| crystal | symmetry | system | functional | volume per atom [Å³/atom] | lab value |
|---|---|---|---|---|---|
| orthorhombic VPt$_{2}$Si$_{3}$ | Pmc2$_{1}$ | +2% biaxial strain in the (001) plane | r2SCAN | 14.7 | - |
| hexagonal ErCo₃C₄ | P6₃/m, No. 176 | - | PBE | 10.2 | - |
| cubic zirconia | - | - | PET-MAD-S 1.6+D3(BJ) (machine-learned potential) | 10.9 | volume = 11.34 Å³/atom (diffraction) |
| hexagonal B$_{2}$NP | P$\bar{6}$m2 | - | GFN1-xTB (tight binding) | 13.0 | - |